CsRbZrF₆ (cesium rubidium zirconium fluoride) [P-3m1] (-1.5% uniaxial strain along [1-100]) was studied in r2SCAN, where its a equals 6.214 angstrom, its unit cell dimension c equals 9.773 angstrom, its density equals 4.261 g/cm³, its ⟨d_NN⟩ equals 2.231 angstrom, its minimum first-shell distance around Cs equals 2.990 angstrom and its longest Cs bond length in the first coordination shell equals 3.237 angstrom.

Within PBEsol, Nb5Si3 [I4/mcm] (+2% biaxial strain in the (001) plane) is found to have an a of 6.676 angstrom, a unit cell dimension c of 11.64 angstrom, a density of 7.027 g/cm³, a ⟨d_NN⟩ of 2.581 angstrom, a minimum first-shell distance around Nb of 2.596 angstrom and a longest Nb bond length in the first coordination shell of 3.231 angstrom. In experiments on unstrained Nb5Si3 (α, I4/mcm), the density is 7.2 g/cm³. In experiments on unstrained Nb5Si3 (β, tetragonal, I4/mcm), a = 9.998, c = 5.067 Å.

Within PBE, the Ni-Ag-Au-Sn compound Ni₄AgAuSn₂ [P4/mmm] is found to have an a of 4.375 angstrom, a unit cell dimension c of 6.218 angstrom, a density of 10.84 g/cm³, a ⟨d_NN⟩ of 2.681 angstrom, a minimum first-shell distance around Ni of 2.679 angstrom and a longest Ni bond length in the first coordination shell of 2.688 angstrom.

GaAlO₃ (gallium aluminum oxide) [P2₁] (-0.75% uniaxial strain along [100]) was studied in PBEsol, where its a equals 5.572 angstrom, its lattice parameter b equals 5.013 angstrom, its unit cell dimension c equals 5.669 angstrom, its density equals 3.478 g/cm³, its ⟨d_NN⟩ equals 1.746 angstrom and its minimum first-shell distance around O equals 1.699 angstrom.

Ga₃In₃N₄As₂ [P3m1] was studied in PBEsol, where its a equals 3.562 angstrom, its unit cell dimension c equals 18.42 angstrom, its density equals 6.234 g/cm³ and its ⟨d_NN⟩ equals 2.154 angstrom.

Within rVV10, AlB₂N₃ [R32] is found to have an a of 4.717 angstrom, a unit cell dimension c of 19.57 angstrom, a density of 2.395 g/cm³ and a ⟨d_NN⟩ of 1.536 angstrom.

PtCoO2 [R-3m] (-2.25% biaxial strain in the (0001) plane) was studied in PBE, where its a equals 2.788 angstrom, its unit cell dimension c equals 18.13 angstrom, its density equals 11.67 g/cm³, its ⟨d_NN⟩ equals 1.927 angstrom, its minimum first-shell distance around Co equals 1.897 angstrom and its longest Co bond length in the first coordination shell equals 1.897 angstrom. Experiment gives unstrained PtCoO2 (delafossite, R-3m) a = 2.82, c = 17.8 Å.

Within PBEsol, calcium dichloride [Fm-3m] is found to have an a of 6.624 angstrom, a density of 2.536 g/cm³, a ⟨d_NN⟩ of 2.868 angstrom, a minimum first-shell distance around Cl of 2.868 angstrom and a longest Cl bond length in the first coordination shell of 2.868 angstrom. As measured, CaCl2 (hydrophilite, Pnnm) has a density of 2.152 g/cm³ (288 K).

Within PBEsol, Ni₂Pt₂GeSi₃ [Pm] (-2.4% biaxial strain in the (010) plane) is found to have an a of 5.270 angstrom, a lattice parameter b of 3.620 angstrom, a unit cell dimension c of 5.662 angstrom, a density of 10.22 g/cm³, a ⟨d_NN⟩ of 2.363 angstrom and a minimum first-shell distance around Ni of 2.350 angstrom.

W₄S₇Se [Pm] (-1.6% biaxial strain in the (001) plane) was studied in PBE+D3(BJ), where its a equals 5.399 angstrom, its lattice parameter b equals 3.118 angstrom, its unit cell dimension c equals 12.30 angstrom, its density equals 8.328 g/cm³, its ⟨d_NN⟩ equals 2.407 angstrom and its minimum first-shell distance around W equals 2.392 angstrom.

La₆Ni₆As₁₇ (lanthanum nickel arsenide) [I-43m] was studied in PBE, where its a equals 10.66 angstrom.

Within PBE, the Ti-Ta-Ir-Co compound TiTa₂IrCo₈ [Cm] (-2% biaxial strain in the (001) plane) is found to have an a of 8.763 angstrom, a lattice parameter b of 5.093 angstrom, a unit cell dimension c of 6.385 angstrom, a density of 12.51 g/cm³, a ⟨d_NN⟩ of 2.511 angstrom and a minimum first-shell distance around Ta of 2.507 angstrom.